Computed values

[r2SCAN+D3(BJ)] trigonal AlBPSb (P3m1), -1% (0001) biaxial strain: volume per atom = 18.9 Å³/atom
[SOGGA11] TiNb6In (Pm-3): volume per atom = 18.5 Å³/atom
[DFT (r2SCAN)] Sc3NiGa3Si2 (P-62m): phonon contribution to the basal-plane electrical resistivity at 300 K = 27.64 μΩ·cm, phonon contribution to the c-axis resistivity at 300 K = 46.61 μΩ·cm, dimensionless electron–phonon coupling λel-ph = 0.332, electron MFP at 300 K = 7.122 nm
[hybrid DFT (HSE06)] orthorhombic scandium indium boride (Sc₃InB₄) (Pmmm): bulk modulus = 135 GPa
[DFT (PBEsol)] tetragonal Mg₂Sc₂Cu₃Zn intermetallic (P-4m2), constrained to the Mg₂Sc₂Au₃Zn lattice: density of states N(E) averaged over approximately EF ± 0.2 eV = 0.694 states/eV per atom
[r2SCAN+rVV10] hexagonal molybdenum tungsten telluride (MoWTe₄) (P-6m2), m/n superlattice, m = 1, n = 1: volume per atom = 25.7 Å³/atom
[DFT (r2SCAN)] TiTa (Imma): volume per atom = 17.5 Å³/atom
[PET-OMAD-S (machine-learned potential)] thortveitite (Sc2Si2O7) (C2/m): GH = 69.77 GPa, VRH-averaged elastic modulus E = 183.3 GPa, Γ-point frequency of the computational cell's topmost phonon branch = 1128 cm^-1, Poisson's ratio (Voigt–Reuss–Hill average) = 0.314, longitudinal acoustic velocity (polycrystalline average) = 8.705 km s⁻¹, isotropic aggregate VS = 4.534 km s⁻¹ [measured: Young's modulus 229 GPa (beta (type C), ceramic, 300 K, nanoindentation)]